Calculated properties

## Au6SnGe [Pmm2], -1.6% (001) biaxial strain
PBEsol results
calculated energy gap: 0.00 eV

## Ba2ZrTiO6 [P4/mmm], +1.5% uniaxial strain parallel to [001]
rigid-ion Morse (force field) results
remark: doubtful
E(ε) − E(0): 2.314 meV per atom
uniaxial stress (+ tensile, − compressive): 3.471 GPa

## hafnium oxide [Pbca]
PBEsol results
volume per atom: 13.0 Å³ per atom
experiment: volume 11.04 Å³/atom (diffraction)

## HfTiN2 [Pmmn]
r2SCAN results
lowest optical phonon frequency at Γ (imaginary shown as negative): 151.3 1/cm

## MgPb3O4 [I4mm]
rev-vdW-DF2 results
E_form: -1.52 eV per atom

## Al2AsSb [P3m1]
GW (G0W0 from PBEsol) results
calculated energy gap: 1.04 eV

## GeSiO4 [C2], +1.5% uniaxial strain along [100]
PBEsol results
electron effective mass: 0.59 m_e

## CsCl-type IrGa [Pm-3m]
PBE results
remark: doubtful: differences from other cells or methods may come from unequal k-meshes, smearings or other settings
bulk modulus B: 218 GPa

## Hf2Ti2TaN5 [R3m]
SevenNet-0 (machine-learned potential) results
C44: 145.5 GPa
Poisson's ratio (Hill): 0.357
longitudinal acoustic velocity (polycrystalline average): 6.065 km/s
transverse sound velocity v_t of the polycrystalline aggregate: 2.860 km/s
Debye temperature Θ_D from the average sound velocity: 435.1 K

## TaNbO5 [Pm], +3% biaxial strain in the (001) plane, other dimensions held
PBEsol results
⟨d_NN⟩: 1.964 angstrom
shortest bond length from Ta to its first coordination sphere: 1.955 angstrom
longest Ta bond length in the first coordination shell: 2.148 angstrom

## wurtzite aluminum phosphide, pressurized to 0.5 GPa
PBEsol results
ΔV/V: -0.568 %

## CoNiSi4 [P4/mmm], ε = +1.5% along [001], all other strain components zero
AM05 results
calculated energy gap: 0.00 eV